Computed values

Q: What does r2SCAN give for vanadium osmium phosphide (VOsP) (space group Pnma) (non-spin-polarized)?
A: The bulk modulus is 273 GPa.

Task: estimate the r2SCAN+rVV10 result for UPS (space group I4/mmm).
Answer: bulk modulus 92 GPa

Task: estimate the r2SCAN result for KYF4 (space group Cmcm).
Answer: bulk modulus 37 GPa

Q: What does r2SCAN give for Y3MgB5 (space group R-3m)?
A: The bulk modulus is 107 GPa.

Task: estimate the r2SCAN result for CaRh2As2 (space group I4/mmm) (no spin).
Answer: bulk modulus 105 GPa

Task: estimate the r2SCAN result for WRe2Rh2 intermetallic (space group R-3m) (non-spin-polarized).
Answer: bulk modulus 331 GPa

Q: What does r2SCAN give for La2NiAs2 (space group P63/mmc)?
A: The bulk modulus is 88 GPa.

Task: estimate the PBE result for ordered Zr0.5Ti0.5O2 (space group P2/c).
Answer: bulk modulus 148 GPa
As measured, Zr0.5Ti0.5O2 (columbite-type (alpha-PbO2), disordered cations, Pbcn) has a bulk modulus of 144 GPa (ceramic, 300 K, high-pressure x-ray diffraction).

Task: estimate the r2SCAN result for LiGd2Al intermetallic (space group Fm-3m).
Answer: bulk modulus 46 GPa

Task: estimate the r2SCAN+rVV10 result for TlAuF6 (space group P41212).
Answer: bulk modulus 41 GPa

Task: estimate the r2SCAN result for CuSi2N3 (space group Cmc21).
Answer: bulk modulus 141 GPa

Q: What does r2SCAN give for vanadium beryllium boride (V2BeB2) (space group P4/mbm)?
A: The bulk modulus is 245 GPa.

Q: What does PBE give for orthorhombic sodium borofluoride?
A: The bulk modulus is 21 GPa.

Task: estimate the r2SCAN result for ScW3ReB5 (space group Cmcm).
Answer: bulk modulus 316 GPa

Task: estimate the r2SCAN result for TiCu4Zn intermetallic (space group F-43m).
Answer: bulk modulus 151 GPa

Q: What does r2SCAN+rVV10 give for Tl2Zr(BO3)2 (space group P-3)?
A: The bulk modulus is 36 GPa.